Calculated properties

Task: estimate the r²SCAN+rVV10 result for Ga<sub>2</sub>MnS<sub>2</sub>Se<sub>2</sub> [#1].
Answer: net magnetization 0.71 μB per atom

Q: What does r²SCAN+SOC give for BaMoSe3 [P63/mmc]?
A: The net magnetization is 0.30 μB per atom.

Task: estimate the r²SCAN+rVV10 result for AlAu<sub>3</sub>Mn [#11].
Answer: net magnetization 0.84 μB per atom

Q: What does optB86b-vdW give for NiCa<sub>2</sub>O<sub>3</sub>Br [#129]?
A: The net magnetization is 0.13 μB per atom.

Task: estimate the DFT (PBEsol) result for Fe<sub>2</sub>VC [#33] (uniaxial [100] strain of -0.75%).
Answer: net magnetization 0.28 μB per atom

Q: What does DFT (PBEsol) give for RuFeCu4 [Pmmm]?
A: The net magnetization is 0.48 μB per atom.

Task: estimate the r2SCAN meta-GGA result for V<sub>6</sub>CdPb<sub>2</sub>O<sub>18</sub> [#160].
Answer: net magnetization 0.00 μB per atom

Q: What does TASK give for Zr<sub>2</sub>Pr<sub>2</sub>O<sub>5</sub>S<sub>2</sub> [#139] (P = 5 GPa)?
A: The net magnetization is 0.36 μB per atom.

Task: estimate the DFT-LDA result for Pt<sub>5</sub>Cr [#123].
Answer: net magnetization 0.00 μB per atom

Q: What does DFT (PBEsol) give for RuMn<sub>4</sub>Zr<sub>5</sub> [#123] (remark: doubtful)?
A: The net magnetization is 0.23 μB per atom.

Task: estimate the DFT (PBEsol) result for CuCo<sub>3</sub> [#59].
Answer: net magnetization 1.25 μB per atom

Task: estimate the DFT-LDA result for CoFeNi<sub>2</sub> [#119].
Answer: net magnetization 1.29 μB per atom

Task: estimate the MS-PBEl result for FeCuLuBaO<sub>5</sub> [#99] (remark: not the ground state).
Answer: net magnetization 0.54 μB per atom

Q: What does DFT-LDA give for PuSi [#62]?
A: The net magnetization is 2.76 μB per atom.
Experiment gives it a saturation moment per atom of 0.165 μB (saturation magnetisation).

Task: estimate the DFT (PBEsol) result for W5Ta4Co [P4/mmm].
Answer: net magnetization 0.15 μB per atom

Q: What does HSE06 hybrid DFT give for RuScSr<sub>2</sub>O<sub>6</sub> [#2]?
A: The net magnetization is 0.30 μB per atom.